Calculated properties

In experiments on unstrained CaSi2 (P-3m1), the volume is 22.25 Å³/atom (diffraction).
Q: What does PET-OMat-S (machine-learned potential) give for tr3-calcium disilicide (-2.4% [11-20] uniaxial strain)?
A: The cell volume per atom is 22.3 Å^3/atom.

Experiment gives PbTe (Fm-3m) a volume of 33.36 Å³/atom (120 K, diffraction).
Q: What does DFT-PBEsol give for B1 lead telluride?
A: The cell volume per atom is 33.3 Å^3/atom.

Q: What does DFT-PBE give for ZrInN2 (P4/mmm, tetragonal)?
A: The cell volume per atom is 12.9 Å^3/atom.

Q: What does PET-OMAD-S (machine-learned potential) give for TaTiC2 (P-4m2, tetragonal)?
A: The cell volume per atom is 13.4 Å^3/atom.

Experiment gives unstrained SrS (Fm-3m) a volume of 27.26 Å³/atom (diffraction).
Q: What does PET-MAD-S 1.6+D3(BJ) (machine-learned potential) give for rock-salt SrS (Fm-3m) (+1.5% biaxial strain in the (111) plane)?
A: The cell volume per atom is 27.7 Å^3/atom.

As measured, Pb (Fm-3m) has a volume of 30.33 Å³/atom (diffraction).
Task: estimate the TPSS result for face-centered cubic lead.
Answer: cell volume per atom 30.8 Å^3/atom

Q: What does DFT-PBEsol give for rubidium dichloroiodide (R-3m, rhombohedral)?
A: The cell volume per atom is 32.4 Å^3/atom.

Q: What does DFT-r2SCAN give for ordered Mg0.75Zn0.25O (P4/mmm, tetragonal) ((001) biaxial strain, ε = -1.6%)?
A: The cell volume per atom is 9.2 Å^3/atom.

Measurements on SrCl2 (Fm-3m) find a volume of 28.30 Å³/atom (diffraction).
Q: What does PET-OMAD-S+D3(BJ) (machine-learned potential) give for fluorite-type SrCl2 (Fm-3m)?
A: The cell volume per atom is 26.5 Å^3/atom.

Task: estimate the PET-OMAD-S (machine-learned potential) result for defect chalcopyrite zinc gallium telluride.
Answer: cell volume per atom 29.5 Å^3/atom

Task: estimate the DFT (LDA) result for ilmenite CdSnO3 (R-3).
Answer: cell volume per atom 12.6 Å^3/atom

Measurements on GaP (F-43m) find a volume of 20.24 Å³/atom (diffraction).
Q: What does PET-OMAD-S (machine-learned potential) give for wurtzite gallium phosphide (P63mc, hexagonal)?
A: The cell volume per atom is 20.1 Å^3/atom.

In experiments on unstrained SiC (P63mc), the volume is 10.34 Å³/atom (diffraction).
Q: What does revPBE give for wurtzite silicon carbide (-1.2% [0001] uniaxial strain)?
A: The cell volume per atom is 10.6 Å^3/atom.

Task: estimate the DFT-PBE result for BeZnS2 (P3m1).
Answer: cell volume per atom 17.3 Å^3/atom

Q: What does DFT (LDA) give for Ba2PI (R-3m, rhombohedral)?
A: The cell volume per atom is 37.7 Å^3/atom.

In the lab, PtAl2 (Fm-3m) shows a volume of 17.20 Å³/atom (diffraction).
Q: What does DFT-PBEsol give for fluorite-type PtAl2 (Fm-3m)?
A: The cell volume per atom is 17.0 Å^3/atom.

Experimentally, HgTe (F-43m) at ambient pressure has a volume of 33.50 Å³/atom (diffraction).
Task: estimate the PET-MAD-S 1.6 (machine-learned potential) result for cubic mercury telluride (F-43m, cubic) (P = 2 GPa).
Answer: cell volume per atom 34.0 Å^3/atom

In experiments on Na2Se (Fm-3m) at ambient pressure, the volume is 26.31 Å³/atom (diffraction).
Q: What does DFT-PBEsol give for antifluorite sodium selenide (Fm-3m, cubic) (P = 1 GPa)?
A: The cell volume per atom is 24.9 Å^3/atom.

As measured, Na2O (Fm-3m) has a volume of 14.25 Å³/atom (diffraction).
Q: What does DFT-PBEsol give for Na2O (Fm-3m)?
A: The cell volume per atom is 14.2 Å^3/atom.

Q: What does PET-OMAD-S (machine-learned potential) give for L12 Pd3Au?
A: The cell volume per atom is 15.1 Å^3/atom.

Task: estimate the DFT-r2SCAN result for TaW (P4/nmm, tetragonal) ((4,4) superlattice).
Answer: cell volume per atom 16.9 Å^3/atom

Q: What does PET-OMat-S (machine-learned potential) give for AlBNAs (R3m) (-3% biaxial strain in the (0001) plane)?
A: The cell volume per atom is 12.0 Å^3/atom.

Q: What does DFT-PBEsol give for NaInF2 (R-3m, rhombohedral)?
A: The cell volume per atom is 15.2 Å^3/atom.

Task: estimate the MACE-MPA-0 (machine-learned potential) result for TaTiMo2 (P2/m, monoclinic).
Answer: cell volume per atom 16.4 Å^3/atom

Q: What does EAM (force field) give for PtCu (I41/amd, tetragonal)?
A: The cell volume per atom is 12.8 Å^3/atom.

In the lab, unstrained Na2Te (Fm-3m) shows a volume of 32.42 Å³/atom (diffraction).
Q: What does DFT-PBE give for antifluorite sodium telluride (-1% [001] uniaxial strain)?
A: The cell volume per atom is 32.6 Å^3/atom.

As measured, TiH2 (Fm-3m) has a volume of 7.42 Å³/atom (diffraction).
Task: estimate the MS2 result for delta-TiH2 (Fm-3m).
Answer: cell volume per atom 7.1 Å^3/atom

When KF (Fm-3m) at ambient pressure is measured, the volume is 19.11 Å³/atom (diffraction).
Q: What does DFT-PBE give for B1 potassium fluoride (P = 10 GPa)?
A: The cell volume per atom is 16.2 Å^3/atom.

Experimentally, unstrained TiN (Fm-3m) has a volume of 9.49 Å³/atom (diffraction).
Q: What does DFT-PBE give for rock-salt TiN (Fm-3m) (+1% biaxial strain in the (110) plane)?
A: The cell volume per atom is 9.7 Å^3/atom.

Measurements on Au2S (Pn-3m) find a volume of 21.09 Å³/atom (diffraction).
Task: estimate the rSCAN result for gold(I) sulfide (Pn-3m, cubic).
Answer: cell volume per atom 24.5 Å^3/atom

Task: estimate the DFT-PBEsol result for ordered Mg0.5Hg0.5S (P-4m2, tetragonal) ((001) biaxial strain, ε = -1%).
Answer: cell volume per atom 23.8 Å^3/atom

When ScS (Fm-3m) is measured, the volume is 17.23 Å³/atom (diffraction).
Q: What does DFT-PBE give for rock-salt scandium monosulfide?
A: The cell volume per atom is 17.7 Å^3/atom.